Relaxed structures from a DFT study of Re on Ti's site in PbTiO3 (P4mm)

They can include metastable forms and reference structures, such as a clean host or a free molecule. Learned potentials proposed many of the starting structures, and made any amorphous part.

A periodic cell (O36Pb12ReTi11, net moment 3 μB), relaxed in HSE06:
60
Lattice="7.6846 -3.8423 4.4826 3.8423 7.6846 -4.4826 -3.8423 7.6846 4.4826" pbc="T T T"
Pb 3.761 7.6 -4.348
O 3.819 5.727 -2.786
Ti 5.779 5.74 -2.372
O 5.769 5.736 -0.64
O 1.908 5.792 -0.588
O 1.891 9.627 -0.63
O 1.908 1.907 -0.417
Pb 3.92 3.944 0.09
Pb 7.686 3.854 0.134
Pb 3.88 7.76 0.067
Pb 7.614 7.763 0.063
Pb 3.901 11.453 0.075
Pb -0.032 7.724 0.173
Pb -0.007 11.481 0.182
O 3.866 5.795 1.641
O 7.673 5.775 1.649
O 5.775 7.711 1.647
O 1.914 -0.076 1.673
O 5.783 -0.029 1.687
O -0.077 1.929 1.678
O 3.917 1.909 1.662
O 7.693 1.899 1.688
O 9.582 3.828 1.688
O 1.931 3.922 1.661
O 5.778 3.857 1.663
O -0.018 5.792 1.695
O 1.921 7.711 1.66
O 3.858 9.607 1.665
O 1.915 11.496 1.68
Re 1.922 1.925 1.832
O -0.03 9.595 1.778
Ti 5.77 1.928 2.12
Ti 1.943 5.785 2.106
Ti 5.777 5.783 2.124
Ti 9.578 5.784 2.124
Ti 9.59 1.915 2.177
Ti 1.931 9.599 2.164
Ti 5.768 9.601 2.156
Ti -1.937 9.587 2.297
O 1.944 1.943 3.752
O 1.95 5.793 3.84
O 5.777 5.782 3.841
O 5.747 -1.942 3.882
O 5.777 1.932 3.853
O -1.944 5.729 3.893
O 1.966 9.583 3.883
O 5.783 9.59 3.878
Pb 7.581 0.099 4.597
Pb 3.805 3.803 4.594
Pb 0.102 7.583 4.587
Pb 3.879 7.638 4.661
O 5.738 0.033 6.149
O 0.022 5.731 6.147
O 3.834 1.938 6.152
O 1.932 3.828 6.157
O 3.863 5.744 6.244
O 5.75 3.865 6.253
O 5.746 7.642 6.268
Ti 1.93 5.745 6.649
Ti 5.75 1.926 6.658

A periodic cell (O36Pb12ReTi11, charge +2, net moment 1 μB), relaxed in DD-RSH-CAM with forces of up to 0.11 eV/Å left:
60
Lattice="7.6846 -3.8423 4.4826 3.8423 7.6846 -4.4826 -3.8423 7.6846 4.4826" pbc="T T T"
O 3.838 5.764 -2.8
Ti 5.761 5.751 -2.383
O 5.762 5.777 -0.679
O 1.918 9.612 -0.662
O 1.938 5.81 -0.599
O 1.922 1.922 -0.441
Pb 3.942 3.939 0.035
Pb 11.429 3.746 0.072
Pb 7.688 3.84 0.14
Pb -0.038 7.727 0.18
Pb 3.795 7.674 0.168
Pb 7.702 7.662 0.179
Pb -0.028 11.479 0.191
Pb 3.81 11.536 0.186
O 1.922 0.047 1.595
O 0.047 1.922 1.602
O 3.8 1.922 1.576
O 1.922 3.802 1.58
O 5.753 3.851 1.641
O 3.838 5.765 1.634
O 5.756 -0.014 1.667
O 7.687 1.916 1.713
O 9.613 3.845 1.672
O -0.014 5.758 1.673
O 7.684 5.771 1.684
O 1.921 7.685 1.699
O 5.759 7.697 1.693
O 3.851 9.603 1.711
O 1.923 11.521 1.71
O -0.015 9.597 1.781
Re 1.925 1.926 1.923
Ti 5.791 1.931 2.09
Ti 1.915 5.775 2.096
Ti 5.751 5.769 2.138
Ti 9.579 5.76 2.122
Ti 9.61 1.933 2.172
Ti 1.94 9.598 2.19
Ti 5.764 9.593 2.207
Ti -1.911 9.612 2.304
O 1.946 1.936 3.604
O 5.758 1.925 3.796
O 1.925 5.748 3.799
O 5.744 5.746 3.844
O 5.733 -1.906 3.88
O -1.911 5.716 3.897
O 1.952 9.594 3.896
O 5.778 9.591 3.919
Pb 7.574 0.119 4.532
Pb 0.125 7.585 4.532
Pb 3.899 3.894 4.712
Pb 3.887 7.653 4.674
O 5.763 0.003 6.137
O 0.001 5.758 6.134
O 3.838 1.918 6.207
O 1.923 3.831 6.209
O 3.861 5.753 6.25
O 5.754 3.858 6.257
O 5.761 7.66 6.273
Ti 5.753 1.91 6.671
Ti 1.918 5.754 6.654

A periodic cell (O36Pb12ReTi11, charge +1, net moment 2 μB), relaxed in DD-RSH-CAM:
60
Lattice="7.6846 -3.8423 4.4826 3.8423 7.6846 -4.4826 -3.8423 7.6846 4.4826" pbc="T T T"
Pb 3.789 7.568 -4.375
O 3.83 5.724 -2.787
Ti 5.768 5.751 -2.345
O 1.936 9.619 -0.698
O 5.766 5.738 -0.631
O 1.922 5.816 -0.617
O 1.917 1.916 -0.439
Pb 7.683 3.846 0.134
Pb 3.9 3.962 0.075
Pb 3.821 7.711 0.142
Pb 7.667 7.699 0.131
Pb -0.028 7.731 0.187
Pb -0.009 11.476 0.2
Pb 3.841 11.503 0.166
O 0.026 1.927 1.577
O 3.818 1.92 1.568
O 5.751 3.856 1.645
O 1.917 -0.069 1.676
O 5.752 -0.02 1.68
O 7.68 1.914 1.699
O 9.617 3.835 1.659
O 1.921 3.916 1.657
O -0.022 5.797 1.681
O 3.848 5.799 1.651
O 7.689 5.768 1.663
O 1.919 7.71 1.679
O 5.777 7.705 1.671
O 3.86 9.602 1.701
O 1.922 11.494 1.697
O -0.024 9.596 1.783
Re 1.922 1.926 1.881
Ti 5.776 1.931 2.08
Ti 1.924 5.775 2.128
Ti 5.762 5.777 2.124
Ti 9.587 5.769 2.083
Ti 9.6 1.926 2.158
Ti 1.936 9.597 2.196
Ti 5.771 9.593 2.189
Ti -1.923 9.603 2.298
O 1.937 1.935 3.646
O 5.745 1.934 3.788
O 1.932 5.79 3.843
O 5.756 5.762 3.828
O 5.743 -1.918 3.884
O -1.926 5.707 3.876
O 1.956 9.587 3.902
O 5.79 9.581 3.9
Pb 7.608 0.132 4.564
Pb 0.089 7.563 4.577
Pb 3.86 3.868 4.674
Pb 3.877 7.641 4.672
O 5.768 0.018 6.122
O 3.838 1.922 6.171
O 1.937 3.827 6.197
O 0.011 5.725 6.161
O 3.859 5.755 6.248
O 5.742 3.864 6.253
O 5.747 7.651 6.269
Ti 5.751 1.916 6.653
Ti 1.924 5.748 6.661

A periodic cell (O36Pb12ReTi11, net moment 3 μB), relaxed in DD-RSH-CAM:
60
Lattice="7.6846 -3.8423 4.4826 3.8423 7.6846 -4.4826 -3.8423 7.6846 4.4826" pbc="T T T"
Pb 3.763 7.601 -4.33
O 3.818 5.727 -2.787
Ti 5.777 5.737 -2.372
O 5.767 5.734 -0.654
O 1.908 5.793 -0.602
O 1.893 9.627 -0.645
O 1.908 1.907 -0.431
Pb -0.102 3.94 0.132
Pb 3.917 3.942 0.107
Pb 7.686 3.854 0.148
Pb 3.877 7.757 0.083
Pb 7.616 7.762 0.079
Pb 3.898 11.456 0.09
Pb -0.032 7.723 0.187
Pb -0.008 11.482 0.196
O 3.866 5.794 1.642
O 7.673 5.774 1.649
O 5.775 7.712 1.647
O 1.914 -0.083 1.665
O 5.784 -0.031 1.687
O -0.084 1.929 1.669
O 3.925 1.909 1.655
O 7.694 1.898 1.687
O 9.582 3.828 1.688
O 1.931 3.929 1.654
O 5.779 3.856 1.664
O -0.02 5.793 1.693
O 1.92 7.712 1.661
O 3.859 9.607 1.665
O 1.914 11.495 1.679
Re 1.923 1.925 1.842
O -0.031 9.595 1.777
Ti 5.773 1.927 2.118
Ti 1.941 5.788 2.104
Ti 5.778 5.784 2.12
Ti 9.576 5.784 2.122
Ti 9.589 1.914 2.176
Ti 1.931 9.599 2.163
Ti 5.769 9.601 2.154
Ti -1.937 9.588 2.298
O 1.943 1.942 3.75
O 5.776 1.929 3.838
O 1.948 5.793 3.825
O 5.778 5.782 3.823
O 5.745 -1.943 3.869
O -1.945 5.727 3.879
O 1.968 9.583 3.868
O 5.784 9.592 3.863
Pb 3.808 3.806 4.61
Pb 0.1 7.584 4.605
Pb 3.879 7.637 4.675
O 5.74 0.034 6.151
O 3.835 1.939 6.151
O 1.933 3.829 6.156
O 0.022 5.732 6.151
O 3.864 5.745 6.247
O 5.751 3.866 6.256
O 5.746 7.641 6.268
Ti 1.93 5.743 6.649
Ti 5.749 1.927 6.658

A periodic cell (O36Pb12ReTi11, charge +3), relaxed in HSE06 with forces of up to 0.11 eV/Å left:
60
Lattice="7.6846 -3.8423 4.4826 3.8423 7.6846 -4.4826 -3.8423 7.6846 4.4826" pbc="T T T"
O 3.857 5.784 -2.805
Ti 5.768 5.712 -2.389
O 5.749 5.746 -0.655
O 1.953 5.799 -0.57
O 1.897 9.611 -0.628
O 1.923 1.923 -0.412
Pb 3.967 3.96 -0.017
Pb 7.695 3.842 0.112
Pb 3.8 7.686 0.136
Pb -0.05 7.739 0.153
Pb 7.695 7.666 0.151
Pb -0.035 11.468 0.157
Pb 3.819 11.529 0.15
O 1.921 0.09 1.632
O 0.089 1.921 1.644
O 3.756 1.92 1.615
O 1.92 3.76 1.618
O 5.728 3.835 1.644
O 3.82 5.743 1.633
O 5.745 0.006 1.665
O 7.703 1.927 1.729
O 9.637 3.859 1.671
O -0.002 5.737 1.671
O 7.667 5.757 1.697
O 1.918 7.69 1.711
O 5.745 7.688 1.692
O 3.849 9.606 1.705
O 1.921 11.518 1.717
O -0.013 9.597 1.784
Re 1.925 1.928 1.905
Ti 5.834 1.933 2.088
Ti 1.914 5.816 2.093
Ti 5.731 5.768 2.141
Ti 9.534 5.758 2.13
Ti 9.631 1.933 2.178
Ti 1.939 9.601 2.194
Ti 5.76 9.591 2.197
Ti -1.909 9.613 2.311
O 1.947 1.939 3.637
O 5.786 1.908 3.826
O 1.912 5.783 3.828
O 5.741 -1.91 3.897
O -1.911 5.727 3.917
O 5.734 5.747 3.873
O 1.941 9.6 3.927
O 5.791 9.61 3.937
Pb 7.544 0.143 4.478
Pb 0.152 7.561 4.479
Pb 7.563 11.405 4.494
Pb 3.899 3.891 4.683
Pb 3.901 7.646 4.651
O 5.775 -0.016 6.13
O -0.008 5.776 6.127
O 3.836 1.906 6.198
O 1.922 3.834 6.201
O 3.862 5.763 6.246
O 5.756 3.851 6.258
O 5.776 7.671 6.277
Ti 1.922 5.754 6.646
Ti 5.752 1.911 6.666

A periodic cell (O36Pb12ReTi11, charge +2, atomic moments summing to 1 μB), relaxed in HSE06 with forces of up to 0.16 eV/Å left:
60
Lattice="7.6846 -3.8423 4.4826 3.8423 7.6846 -4.4826 -3.8423 7.6846 4.4826" pbc="T T T"
O 3.838 5.761 -2.799
Ti 5.764 5.748 -2.384
O 5.765 5.778 -0.655
O 1.935 5.808 -0.575
O 1.914 9.612 -0.634
O 1.922 1.922 -0.417
Pb 3.941 3.938 0.018
Pb 11.432 3.748 0.054
Pb 7.69 3.843 0.118
Pb 3.796 7.673 0.143
Pb -0.039 7.727 0.158
Pb 7.706 7.663 0.152
Pb -0.028 11.479 0.169
Pb 3.811 11.538 0.159
O 1.921 0.036 1.601
O 0.034 1.921 1.61
O 3.809 1.922 1.58
O 1.919 3.812 1.585
O 5.753 3.853 1.643
O 3.838 5.764 1.634
O 5.756 -0.014 1.67
O 7.687 1.916 1.714
O 9.611 3.844 1.675
O -0.015 5.759 1.675
O 7.683 5.77 1.684
O 1.92 7.686 1.7
O 5.759 7.698 1.682
O 3.852 9.603 1.7
O 1.922 11.519 1.71
O -0.013 9.597 1.781
Re 1.925 1.927 1.928
Ti 5.793 1.932 2.089
Ti 1.915 5.778 2.095
Ti 5.75 5.771 2.135
Ti 9.576 5.761 2.123
Ti 9.611 1.933 2.172
Ti 1.942 9.598 2.187
Ti 5.764 9.592 2.201
Ti -1.91 9.612 2.303
O 1.948 1.937 3.642
O 5.756 1.929 3.821
O 1.929 5.749 3.825
O 5.734 -1.91 3.9
O -1.915 5.717 3.919
O 5.743 5.748 3.867
O 1.954 9.592 3.918
O 5.777 9.588 3.937
Pb 7.576 0.118 4.515
Pb 0.124 7.587 4.515
Pb 3.902 3.895 4.684
Pb 3.886 7.652 4.653
O 5.762 0.003 6.138
O 0.003 5.756 6.133
O 3.837 1.918 6.197
O 1.923 3.829 6.198
O 3.862 5.753 6.247
O 5.755 3.857 6.255
O 5.761 7.661 6.272
Ti 5.751 1.912 6.668
Ti 1.92 5.752 6.65

A periodic cell (O36Pb12ReTi11, charge +1, atomic moments summing to 1.9 μB), relaxed in HSE06:
60
Lattice="7.6846 -3.8423 4.4826 3.8423 7.6846 -4.4826 -3.8423 7.6846 4.4826" pbc="T T T"
Pb 3.789 7.568 -4.396
O 3.831 5.721 -2.787
Ti 5.771 5.749 -2.348
O 1.932 9.619 -0.671
O 5.768 5.739 -0.608
O 1.921 5.815 -0.592
O 1.918 1.917 -0.414
Pb 7.685 3.847 0.113
Pb 3.901 3.963 0.053
Pb 3.825 7.714 0.116
Pb 7.665 7.7 0.105
Pb 3.845 11.501 0.139
Pb -0.028 7.732 0.164
Pb -0.007 11.474 0.177
O 0.018 1.927 1.583
O 3.824 1.92 1.571
O 5.749 3.856 1.646
O 1.917 -0.068 1.68
O 5.752 -0.019 1.682
O 7.681 1.914 1.701
O 9.616 3.835 1.661
O 1.919 3.915 1.66
O -0.022 5.798 1.681
O 3.847 5.801 1.65
O 7.686 5.767 1.665
O 1.917 7.711 1.675
O 5.776 7.703 1.667
O 3.861 9.601 1.696
O 1.922 11.493 1.694
O -0.023 9.596 1.781
Re 1.922 1.927 1.881
Ti 5.778 1.932 2.08
Ti 1.924 5.777 2.127
Ti 5.759 5.777 2.125
Ti 9.582 5.77 2.084
Ti 9.603 1.927 2.158
Ti 1.937 9.597 2.194
Ti 5.771 9.592 2.187
Ti -1.922 9.603 2.298
O 1.939 1.936 3.679
O 5.745 1.937 3.814
O 5.743 -1.92 3.907
O -1.929 5.708 3.899
O 1.934 5.79 3.868
O 5.753 5.762 3.855
O 1.957 9.585 3.925
O 5.789 9.578 3.923
Pb 7.606 0.134 4.543
Pb 3.859 3.866 4.647
Pb 0.092 7.564 4.556
Pb 3.878 7.641 4.651
O 5.764 0.017 6.121
O 3.837 1.921 6.165
O 1.937 3.825 6.194
O 0.013 5.722 6.158
O 3.86 5.755 6.245
O 5.74 3.864 6.25
O 5.748 7.652 6.27
Ti 5.749 1.916 6.651
Ti 1.926 5.748 6.659

A periodic cell (O36Pb12ReTi11, atomic moments summing to 2.9 μB), relaxed in HSE06:
60
Lattice="7.6846 -3.8423 4.4826 3.8423 7.6846 -4.4826 -3.8423 7.6846 4.4826" pbc="T T T"
Pb 3.762 7.6 -4.356
O 3.82 5.726 -2.787
Ti 5.779 5.738 -2.375
O 5.767 5.734 -0.631
O 1.906 5.792 -0.578
O 1.889 9.626 -0.62
O 1.91 1.909 -0.409
Pb 3.92 3.945 0.083
Pb 7.687 3.856 0.127
Pb 3.881 7.76 0.06
Pb 7.613 7.762 0.057
Pb 3.901 11.453 0.068
Pb -0.032 7.725 0.164
Pb -0.006 11.481 0.173
O 3.865 5.796 1.641
O 7.671 5.775 1.648
O 5.773 7.71 1.648
O 1.914 -0.078 1.671
O 5.785 -0.03 1.688
O -0.08 1.929 1.674
O 3.92 1.907 1.66
O 7.694 1.898 1.687
O 9.582 3.828 1.687
O 1.93 3.924 1.658
O 5.778 3.856 1.664
O -0.019 5.792 1.695
O 1.92 7.711 1.659
O 3.858 9.606 1.666
O 1.916 11.494 1.679
Re 1.922 1.925 1.833
O -0.029 9.595 1.777
Ti 5.772 1.928 2.118
Ti 1.941 5.787 2.103
Ti 5.775 5.782 2.123
Ti 9.576 5.783 2.121
Ti 9.591 1.916 2.175
Ti 1.931 9.598 2.163
Ti 5.768 9.601 2.156
Ti -1.936 9.588 2.295
O 1.943 1.943 3.766
O 5.745 -1.943 3.892
O 5.777 1.932 3.863
O -1.946 5.728 3.904
O 1.95 5.795 3.85
O 5.776 5.781 3.852
O 1.966 9.581 3.894
O 5.784 9.59 3.89
Pb 7.581 0.101 4.589
Pb 3.807 3.805 4.588
Pb 0.105 7.583 4.58
Pb 3.882 7.639 4.653
O 5.736 0.032 6.148
O 0.022 5.729 6.147
O 3.834 1.937 6.151
O 1.932 3.828 6.157
O 3.864 5.744 6.243
O 5.75 3.865 6.252
O 5.749 7.643 6.266
Ti 1.93 5.745 6.647
Ti 5.749 1.926 6.657

A periodic cell (O36Pb12ReTi11, charge +3), relaxed in DD-RSH-CAM with forces of up to 0.13 eV/Å left:
60
Lattice="7.6846 -3.8423 4.4826 3.8423 7.6846 -4.4826 -3.8423 7.6846 4.4826" pbc="T T T"
O 3.852 5.776 -2.8
Ti 5.766 5.708 -2.392
O 5.734 5.718 -0.668
O 1.961 5.812 -0.583
O 1.887 9.588 -0.634
O 1.93 1.911 -0.424
Pb 3.973 3.964 -0.008
Pb 7.692 3.834 0.124
Pb 3.799 7.685 0.148
Pb -0.044 7.745 0.162
Pb 7.704 7.672 0.168
Pb -0.04 11.464 0.178
Pb 3.826 11.53 0.164
O 1.921 0.099 1.64
O 0.094 1.923 1.643
O 3.749 1.931 1.595
O 1.911 3.761 1.593
O 5.735 3.833 1.65
O 3.821 5.744 1.631
O 5.741 0.006 1.658
O 7.697 1.919 1.742
O 9.625 3.856 1.681
O -0.003 5.744 1.656
O 7.673 5.762 1.684
O 1.925 7.687 1.726
O 5.742 7.691 1.69
O 3.85 9.605 1.712
O 1.933 11.518 1.707
O -0.013 9.592 1.796
Re 1.927 1.937 1.903
Ti 5.83 1.928 2.093
Ti 1.91 5.814 2.091
Ti 5.738 5.77 2.131
Ti 9.532 5.756 2.133
Ti 9.624 1.93 2.179
Ti 1.945 9.601 2.194
Ti 5.758 9.587 2.208
Ti -1.91 9.608 2.313
O 1.962 1.964 3.619
O 5.755 1.886 3.819
O 1.886 5.762 3.816
O 5.747 5.761 3.848
O 5.751 -1.89 3.88
O -1.902 5.751 3.903
O 1.96 9.617 3.914
O 5.788 9.597 3.939
Pb 7.541 0.14 4.489
Pb 0.152 7.564 4.488
Pb 7.562 11.402 4.515
Pb 3.895 3.891 4.697
Pb 3.906 7.648 4.662
O 5.787 -0.014 6.128
O -0.005 5.779 6.12
O 3.836 1.904 6.226
O 1.915 3.83 6.207
O 5.754 3.855 6.233
O 3.863 5.761 6.243
O 5.762 7.664 6.285
Ti 1.924 5.758 6.641
Ti 5.755 1.917 6.662

A periodic cell (O36Pb12ReTi11, charge +2, atomic moments summing to 1 μB), relaxed in DD-RSH-CAM with forces of up to 0.18 eV/Å left:
60
Lattice="7.6846 -3.8423 4.4826 3.8423 7.6846 -4.4826 -3.8423 7.6846 4.4826" pbc="T T T"
O 3.836 5.762 -2.8
Ti 5.762 5.746 -2.385
O 5.751 5.755 -0.665
O 1.944 5.822 -0.589
O 1.903 9.588 -0.636
O 1.929 1.915 -0.432
Pb 3.942 3.936 0.029
Pb 7.69 3.835 0.131
Pb 11.434 3.752 0.069
Pb -0.03 7.732 0.169
Pb 3.794 7.671 0.155
Pb 7.714 7.665 0.17
Pb -0.031 11.478 0.19
Pb 3.816 11.541 0.174
O 1.919 0.037 1.589
O 0.033 1.928 1.601
O 3.804 1.915 1.568
O 1.904 3.812 1.579
O 5.757 3.85 1.639
O 3.84 5.763 1.626
O 5.753 -0.012 1.655
O 7.683 1.913 1.735
O 9.611 3.846 1.684
O -0.015 5.767 1.672
O 7.687 5.767 1.679
O 1.929 7.684 1.717
O 5.751 7.698 1.686
O 3.853 9.604 1.708
O 1.932 11.521 1.703
O -0.013 9.592 1.794
Re 1.923 1.928 1.923
Ti 5.787 1.928 2.094
Ti 1.914 5.776 2.097
Ti 5.754 5.771 2.123
Ti 9.574 5.758 2.13
Ti 9.608 1.934 2.172
Ti 1.948 9.6 2.185
Ti 5.763 9.59 2.209
Ti -1.912 9.609 2.301
O 1.957 1.948 3.624
O 5.728 1.912 3.817
O 1.913 5.726 3.816
O 5.755 5.758 3.841
O 5.74 -1.886 3.881
O -1.914 5.731 3.907
O 1.973 9.608 3.903
O 5.778 9.582 3.936
Pb 7.575 0.118 4.529
Pb 0.123 7.587 4.519
Pb 3.898 3.895 4.699
Pb 3.892 7.659 4.663
O 5.774 0.003 6.139
O 0.004 5.762 6.126
O 3.836 1.914 6.219
O 1.916 3.826 6.204
O 5.753 3.86 6.235
O 3.865 5.755 6.241
O 5.751 7.659 6.28
Ti 1.922 5.757 6.642
Ti 5.751 1.916 6.666

A periodic cell (O36Pb12ReTi11, charge +1, atomic moments summing to 1.9 μB), relaxed in DD-RSH-CAM with forces of up to 0.10 eV/Å left:
60
Lattice="7.6846 -3.8423 4.4826 3.8423 7.6846 -4.4826 -3.8423 7.6846 4.4826" pbc="T T T"
Pb 3.793 7.576 -4.375
O 3.831 5.723 -2.797
Ti 5.767 5.743 -2.341
O 1.921 9.606 -0.671
O 5.764 5.722 -0.61
O 1.93 5.826 -0.606
O 1.921 1.903 -0.432
Pb 7.686 3.843 0.125
Pb 3.9 3.956 0.068
Pb 3.82 7.709 0.127
Pb 7.677 7.703 0.122
Pb -0.018 7.735 0.172
Pb -0.014 11.475 0.19
Pb 3.844 11.507 0.153
O 0.015 1.936 1.58
O 3.822 1.905 1.561
O 5.753 3.853 1.639
O 3.849 5.798 1.642
O 1.909 -0.08 1.695
O 5.75 -0.017 1.664
O 7.678 1.914 1.719
O 9.615 3.839 1.675
O 1.917 3.917 1.654
O -0.022 5.805 1.69
O 7.69 5.764 1.661
O 1.931 7.711 1.685
O 5.766 7.704 1.667
O 3.86 9.604 1.699
O 1.928 11.495 1.684
O -0.024 9.592 1.785
Re 1.92 1.923 1.888
Ti 5.773 1.928 2.083
Ti 1.925 5.776 2.135
Ti 5.763 5.777 2.107
Ti 9.582 5.771 2.093
Ti 9.602 1.929 2.157
Ti 1.942 9.6 2.186
Ti 5.769 9.591 2.19
Ti -1.923 9.599 2.292
O 1.933 1.929 3.671
O 5.72 1.92 3.808
O 5.762 5.77 3.823
O 5.753 -1.898 3.884
O -1.931 5.727 3.889
O 1.926 5.776 3.868
O 1.974 9.603 3.904
O 5.786 9.574 3.917
Pb 7.611 0.133 4.563
Pb 0.083 7.561 4.566
Pb 3.859 3.867 4.657
Pb 3.883 7.65 4.659
O 5.779 0.021 6.123
O 3.836 1.925 6.18
O 1.932 3.824 6.191
O 5.743 3.867 6.227
O 0.009 5.72 6.158
O 3.864 5.758 6.237
O 5.739 7.651 6.273
Ti 5.749 1.924 6.65
Ti 1.928 5.753 6.647

A periodic cell (O36Pb12ReTi11, atomic moments summing to 2.9 μB), relaxed in DD-RSH-CAM with forces of up to 0.13 eV/Å left:
60
Lattice="7.6846 -3.8423 4.4826 3.8423 7.6846 -4.4826 -3.8423 7.6846 4.4826" pbc="T T T"
Pb 3.769 7.605 -4.337
O 3.822 5.726 -2.803
Ti 5.778 5.73 -2.375
O 5.764 5.711 -0.642
O 1.925 5.814 -0.594
O 1.883 9.602 -0.624
O 1.907 1.892 -0.421
Pb -0.102 3.938 0.131
Pb 3.913 3.939 0.095
Pb 7.688 3.85 0.134
Pb 3.881 7.756 0.072
Pb 7.621 7.765 0.073
Pb 3.903 11.458 0.081
Pb -0.023 7.727 0.174
Pb -0.011 11.479 0.184
O 3.865 5.792 1.632
O 7.671 5.768 1.644
O 5.766 7.709 1.649
O 1.91 -0.091 1.685
O 5.78 -0.027 1.67
O -0.091 1.916 1.675
O 3.917 1.904 1.661
O 7.694 1.904 1.708
O 9.587 3.831 1.689
O 1.925 3.931 1.656
O 5.776 3.853 1.65
O -0.019 5.802 1.698
O 1.933 7.716 1.667
O 3.858 9.609 1.676
O 1.918 11.494 1.665
O -0.03 9.592 1.781
Re 1.917 1.921 1.858
Ti 5.768 1.925 2.119
Ti 1.942 5.792 2.109
Ti 5.777 5.78 2.107
Ti 9.571 5.78 2.128
Ti 9.595 1.92 2.172
Ti 1.936 9.602 2.161
Ti 5.766 9.6 2.158
Ti -1.938 9.585 2.292
O 1.936 1.945 3.784
O 1.948 5.787 3.846
O 5.779 5.781 3.823
O 5.757 -1.925 3.866
O 5.743 1.912 3.854
O -1.943 5.748 3.892
O 1.983 9.6 3.878
O 5.769 9.584 3.883
Pb 3.81 3.807 4.592
Pb 0.095 7.585 4.592
Pb 3.889 7.647 4.665
O 1.931 3.83 6.149
O 0.024 5.732 6.138
O 5.751 0.034 6.16
O 3.834 1.946 6.16
O 5.752 3.868 6.234
O 3.869 5.748 6.234
O 5.743 7.644 6.272
Ti 1.935 5.75 6.634
Ti 5.749 1.935 6.656
